Calculated properties

AM05 gives Fe2Co (I4/mmm, No. 139) (pressure: 4 GPa) a volume of 11 Å³/atom.
PET-OMat-S (machine-learned potential) predicts that Ir2ZnAl (Fm-3m, No. 225) has a volume of 14 Å³/atom.
SG4 gives Sc3GeS2 (P-3m1, No. 164) a volume of 18 Å³/atom.
r2SCAN gives Cd3SSe2 (Immm, No. 71) a volume of 22 Å³/atom.
In the lab, unstrained MgSiO3 (R-3) shows a volume of 8.75 Å³/atom (diffraction). PET-MAD-S 1.6 (machine-learned potential) predicts that akimotoite (magnesium metasilicate) (R-3, No. 148) (ε_[1-100] = +0.75%, uniaxial) has a volume of 9 Å³/atom.
LDA gives Y2GeSi2 (Immm) a volume of 20 Å³/atom.
HSE06 predicts that Sc4Se3STe2 (C2, No. 5) has a volume of 26 Å³/atom.
r2SCAN+D3(BJ) predicts that YTlSe3 (R3m, No. 160) has a volume of 29 Å³/atom.
HSE06 gives Y4Zr (I4/m, No. 87) a volume of 31 Å³/atom.
HISS predicts that In4Al2AsSb5 (P3m1, No. 156) (biaxial ε_∥ = -2%, (0001) plane) has a volume of 31 Å³/atom.
In the lab, PtIn2 (Fm-3m) shows a volume of 21.48 Å³/atom (diffraction). LDA+SOC predicts that damiaoite (PtIn2) has a volume of 21 Å³/atom.
PBEsol predicts that MgAgSe2O6 (C2/m, No. 12) (ε_[100] = +2.4%, uniaxial) has a volume of 15 Å³/atom.
Measurements on BiSBr (Pnma) find a volume of 26.00 Å³/atom (diffraction). r2SCAN+D3(BJ) gives BiSBr (bismuth sulfobromide) (P3m1, No. 156) a volume of 30 Å³/atom.
PET-OMat-S (machine-learned potential) gives CoSnSb (F-43m, No. 216) a volume of 20 Å³/atom.
r2SCAN+rVV10+SOC gives Na2PbGeSe4 (Cm, No. 8) (biaxial ε_∥ = +2.25%, (010) plane) a volume of 25 Å³/atom.
PET-OMat-S (machine-learned potential) gives MgZnSe2 (P-4m2) a volume of 25 Å³/atom.
B3PW91 gives MgTiN2 (R-3m) a volume of 10 Å³/atom.
HSE06 gives Be3SO2 (Cmc21, No. 36) a volume of 9 Å³/atom.
PET-OMat-S (machine-learned potential) predicts that Cd5Al3 (P4/mmm) has a volume of 21 Å³/atom.
AM05 gives NbP2 (niobium diphosphide) (C2/m, No. 12) (biaxial ε_∥ = +1%, (001) plane) a volume of 16 Å³/atom.
PBEsol predicts that HgZn3Te3S (Cm, No. 8) has a volume of 27 Å³/atom.
rVV10 gives Al4S4TeSe (Cm) a volume of 23 Å³/atom.
LDA predicts that Sn2PtS3Se3 (P3m1, No. 156) (ε_[0001] = +1.2%, uniaxial) (remark: doubtful: it relaxed to a cell whose proportions differ from the given one's by over 8%) has a volume of 22 Å³/atom.
In the lab, HgTe (F-43m) shows a volume of 33.70 Å³/atom (diffraction). Stillinger-Weber (force field) gives HgTe (mercury telluride) (F-43m, No. 216) a volume of 34 Å³/atom.